Calculations on Zr2Nb2C3 [C2/m, monoclinic] with r2SCAN+rVV10 yield an average volume per atom of 13.7 Å3/atom. With LDA, we obtain for IrBi3 [Pnma] an average volume per atom of 26.3 Å3/atom. Calculations on Nd3Cu3Sb4 [I-43d] with r2SCAN+rVV10 yield an average volume per atom of 22.8 Å3/atom. With HSE06, we obtain for Cu2ZnSiSe2S2 [P1] an average volume per atom of 19.9 Å3/atom. With r²SCAN, we obtain for BaNdAlO4 [I4mm, tetragonal] an average volume per atom of 13.3 Å3/atom. With r²SCAN, we obtain for Tl3SiTe3 [P-1, triclinic] an average volume per atom of 35.1 Å3/atom. With r²SCAN, we obtain for In3PTe3 [R3m, rhombohedral] (without spin polarization) an average volume per atom of 33.6 Å3/atom. With r2SCAN+rVV10, we obtain for Y2In2Se5 [P-3m1] an average volume per atom of 27.0 Å3/atom. When Zr2CuSb3 (P-4m2) is measured, the volume is 22.51 Å³/atom (diffraction). Calculations on Zr2CuSb3 [P-4m2, tetragonal] with r²SCAN yield an average volume per atom of 22.2 Å3/atom. In the lab, Ba2YInTe5 (Cmc21) shows a volume of 35.49 Å³/atom (153 K, diffraction). Calculations on Ba2YInTe5 [Cmc2_1, orthorhombic] with HSE06 yield an average volume per atom of 36.9 Å3/atom. With r2SCAN+rVV10, we obtain for La3ScO6 [R-3, rhombohedral] an average volume per atom of 16.4 Å3/atom. With r²SCAN, we obtain for TiTa2O6 [P-1, triclinic] (without spin polarization) an average volume per atom of 11.4 Å3/atom.